BaMg2Ge2 (I4/mmm): calculated and measured properties

### Lattice constant a
| source | value | notes |
|---|---|---|
| measured | 4.67 Å | diffraction |
| PBEsol | 4.623 Å | calculated |
| r²SCAN | 4.665 Å | calculated |

### Lattice constant c
| source | value | notes |
|---|---|---|
| measured | 11.33 Å | ThCr2Si2 type |
| PBEsol | 11.32 Å | calculated |
| r²SCAN | 11.37 Å | calculated |

### Volume
| source | value | notes |
|---|---|---|
| measured | 24.71 Å³/atom | diffraction |
| LDA | 23.45 Å³/atom | calculated |
| BEEF-vdW | 25.43 Å³/atom | calculated |
| HSE03+SOC | 24.82 Å³/atom | calculated |
| HSE06 | 24.75 Å³/atom | calculated |
| r2SCAN+SOC | 24.74 Å³/atom | calculated |
| OFR2 | 24.06 Å³/atom | calculated |
| PET-OMat-S (machine-learned potential) | 25.18 Å³/atom | calculated |
| r2SCAN+rVV10 | 24.43 Å³/atom | calculated |
| rVV10 | 25.51 Å³/atom | calculated |
| r²SCAN | 24.72 Å³/atom | calculated |
| PBEsol | 24.2 Å³/atom | calculated |
| PBE | 25.21 Å³/atom | calculated |